## rubidium scandium zirconium nitride RbSc₄Zr₃N₈ (P2/m, #10)
r²SCAN results
volume per atom: 12.7 Å^3/atom

## Zn₃Mg₂CuLi₄Rb₅TeS₉ (Imm2, #44)
r2SCAN+rVV10 results
heat of formation: -1.31 eV/atom

## zinc tin oxide ZnSn₃O₇ (P-1, #2), (-143) surface plane
r²SCAN results
surface energy γ: 1.21 J/m²

## Mn₈Ir₉Au₅Al₄ intermetallic (Amm2, #38)
r²SCAN results
net magnetic moment μ: 0.00 μB per atom

## indium hafnium sulfide InHf₄S₈ (F-43m, #216), (210) surface plane
r²SCAN results
E_vac − EF: 3.91 eV

## ruthenium osmium silicide RuOsSi₄ (Cmce, #64)
r²SCAN results
heat of formation: -0.52 eV/atom

## MoO₃ (molybdic anhydride) (P2₁2₁2₁, #19)
HSE results
computed direct gap Eg^dir: 3.06 eV
expt.: MoO3 (orthorhombic alpha-MoO3, Pnma): smallest direct gap 3.2 eV (nanostructure, diffuse reflectance spectroscopy)

## Ta (elemental tantalum) (P4₁32, #213)
r²SCAN results
net magnetic moment μ: 0.00 μB per atom

## ScLu₂Ba₃Li₃O₉ (C222₁, #20)
r2SCAN+rVV10 results
density ρ: 6.61 g/cm^3
formation energy with respect to competing phases: 1 meV atom⁻¹
cohesive energy (E_coh): 5.94 eV/atom

## yttrium osmium carbide Y₃OsC (Cmcm, #63)
GGA-PBEsol results
heat of formation: -0.16 eV/atom

## molybdenum platinum silicide MoPtSi (Pnma, #62)
r²SCAN results
density ρ: 12.24 g/cm^3
cohesive energy (E_coh): 5.83 eV/atom
electronic DOS g(EF): 0.413 per eV per atom

## Al₃Pt₆Ge₂Si (P2₁, #4)
GGA-PBEsol results
volume per atom: 15.6 Å^3/atom

## WCa₂TeO₈ (Pnc2, #30)
r²SCAN results
net magnetic moment μ: 0.00 μB per atom

## Al₅As₃S₃ (Pna2₁, #33), Ge_As
r2SCAN+rVV10, against HSE06's band edges results
acceptor transition level of the dopant relative to the valence-band maximum: 1.03 eV
deepest defect level measured from the nearest band edge: 1.03 eV

## manganese iron germanide Mn₉Fe₁₁Ge₁₂ (Amm2, #38)
r²SCAN results
net magnetic moment μ: 1.71 μB per atom

## PtTe4 (C2/m), (001) surface
r2SCAN+rVV10 results
E_vac − EF: 4.65 eV

## palladium tin telluride PdSnTe₃ (Pnma, #62)
r2SCAN+rVV10 results
shear modulus: 13 GPa
E: 34 GPa

## clinopyroxene ZnSiO3 (C2/c)
r²SCAN results
density ρ: 4.24 g/cm^3
cohesive energy (E_coh): 5.40 eV/atom
expt.: ZnSiO3 (amorphous): density 3.86 g/cm³ (glass)

## neodymium vanadium oxide NdVO₃ (Pnma, #62), (112) surface plane
r²SCAN results
remark: on (112), C next to Nd and V, H to O
final-state energy for CH₄ dissociation onto adjacent sites (r2SCAN): 0.09 eV

## orthorhombic MgB₁₂C₂
the study of doping limits (r2SCAN, against HSE06's band edges) results
p-type doping limit above the VBM: -0.01 eV
n-type doping limit below the conduction band minimum: 0.59 eV

## Cs₂Li₂Ni₃Mn₂O₁₄As₂ (P-1, #2)
r2SCAN+U+rVV10 results
density ρ: 4.73 g/cm^3

## NbCsSBr₄(100) slab (C2, #5)
band alignment in G0W0 (on r2SCAN's bands) results
IP (G0W0): 8.16 eV
EA (G0W0, most stable surface): 4.79 eV

## hafnium zirconium carbide HfZrC (F-43m, #216), (111) surface plane
r²SCAN results
surface energy γ: 2.35 J/m²

## magnesium beryllium carbide Mg₂Be₈C₅ (I4/mmm, #139)
r²SCAN results
density ρ: 2.61 g/cm^3
formation energy with respect to competing phases: 82 meV atom⁻¹
cohesive energy (E_coh): 4.93 eV/atom

## β-manganese monoboride(102) slab
r²SCAN results
surface energy γ: 2.91 J/m²

## NaLiPt4Al8 (R-3m)
r²SCAN results
heat of formation: -0.86 eV/atom

## Cu5Zr12N18 (P-62m)
GGA-PBEsol results
heat of formation: -1.25 eV/atom

## RuSn intermetallic (P2₁3, #198)
r2SCANh results
volume per atom: 16.9 Å^3/atom

## orthorhombic NiTiSi (Pnma, #62)
r²SCAN results
average energy of a set of vacancies: 2.48 eV

## Mg₃Si₄H₄Br₆ (P-3m1, #164)
HSE results
computed band gap: 2.90 eV

## titanium gallium nitride Ti₃Ga₂N₂ (I4/mmm, #139)
r²SCAN results
volume per atom: 12.4 Å^3/atom

## thallium titanium oxide Tl₄TiO₄ (I-4, #82), (110) surface plane
r²SCAN results
VBM depth below vacuum: 5.10 eV